Simulation summary

At the GGA-PBEsol level, IrPt2Sc2Ti (#99) shows a density of 12.20 g/cm³ and a states at Fermi level of 0.67 per eV per atom.
According to r2SCAN+rVV10, NPtTi3 (#140) has a net magnetic moment of 0.0 μB/atom.
According to r2SCAN, for the best-conducting or the mean polarisation, Li7Zn5Ge3 (Fmm2) (remark: above a zero of ε1 at 2.00 eV that is too damped to count) has an energy of the lowest plasmon for the best-conducting or the mean polarisation of 13.58 eV.
At the r²SCAN level, ordered Mg0.75Zn0.25O (#139) shows a net magnetic moment of 0.0 μB/atom.
At the r²SCAN level, Li2TiO3 (lithium metatitanate) (#44) shows a formation energy of -2.9 eV/atom. Measurements on Li2TiO3 (C2/c) find a formation enthalpy of -2.8859 eV/atom (298.15 K).
According to r2SCAN+rVV10, from the optical spectrum, Pt2Bi3 (P63/mmc) has a plasma energy of the free electrons of 5.59 eV.
At the HSE level, GaLuSSe (#160) shows a theoretical band gap of 1.6 eV.
At the r2SCAN+rVV10 level, BaNb4O6 (P4/mmm) shows a width of the hyperbolic range of photon energy of 0.00 eV, a chroma C* of 14, a lightness L* of 71, a redness a* of -3, a yellowness b* of 13 and a least plasma energy over polarisations of 2.98 eV.
According to an optimally tuned hybrid (PBE-based), Ba2O6TeZn (#225) has a tuned share of exact exchange at short range of 24.4 % and a spread of the Wannier function that it's tuned on of 1.33 Å².
At the HSE level, SmNbO4 (samarium niobate) (#14) (remark: 4f levels left out) shows a theoretical band gap of 4.8 eV. Experiment gives SmNbO4 (monoclinic fergusonite, C2/c) a band gap of 4.95 eV (powder, UV-vis diffuse reflectance).
According to r2SCAN+rVV10, Au2S (aurous sulfide) (#224) has a density of 9.78 g/cm³ and a cohesive energy of 3.60 eV/atom. Measurements on it find a density of 11 g/cm³ (cubic, 298 K).
According to GGA-PBEsol, MoSi2-type PdZr2 (#139) has a phonon-limited resistivity at 300 K of 20 μΩ cm.
According to r2SCAN+U, Cl6Li2Th (#162) has a net magnetic moment of 0.0 μB/atom.
At the r2SCAN+rVV10 level, Pd5AlI2 (I4/mmm) shows a density of 8.33 g/cm³, a cohesive energy of 4.04 eV/atom and a states at Fermi level of 0.329 per eV per atom. Measurements on it find a density of 8.405 g/cm³ (single crystal, X-ray density, X-ray diffraction).
At the GGA-PBEsol level, CaY2C6 (I4/mmm) shows a net magnetic moment of 0.0 μB/atom.
According to GGA-PBEsol, GeO4Ti (#13) has a volume of 10 Å³/atom.
At the GGA-PBEsol level, BeCaIr2Si (#107) shows a theoretical band gap of 0.0 eV.
According to r²SCAN, Li4NaSb (#164) (no spin) has a volume of 20 Å³/atom.
According to GGA-PBEsol, AlB2-type zirconium diboride has a formation energy of -1.1 eV/atom. In experiments on ZrB2 (P6/mmm), the formation enthalpy is -322.59 kJ/mol (298 K).
According to optB86b-vdW, CaMg4Sb2Te2 (#166) has a formation energy of -0.8 eV/atom.
At the r2SCAN+rVV10 level, wurtzite magnesium selenide shows a free path beyond which half of the heat is carried at 300 K by the Boltzmann equation in r2SCAN of 80.8 nm, a mean lattice thermal conductivity with one isotope of each element at 300 K by the Boltzmann equation in r2SCAN of 25.57 W/(m K), a share of the heat-carrying phonons' scattering that is by four-phonon collisions at 300 K by the Boltzmann equation in r2SCAN of 19 % and a lattice thermal conductivity in its best direction at 300 K by the Boltzmann equation in r2SCAN of 26.09 W/(m K).
At the GW (G0W0@r2SCAN) level, double perovskite cesium sodium scandium chloride (start: r²SCAN) shows a theoretical band gap of 7.4 eV.
At the GGA-PBEsol level, S5Sc4Tb (#87) shows a volume of 18 Å³/atom.
According to r²SCAN, Al2Ni3Si4 (#164) has a net magnetic moment of 0.0 μB/atom.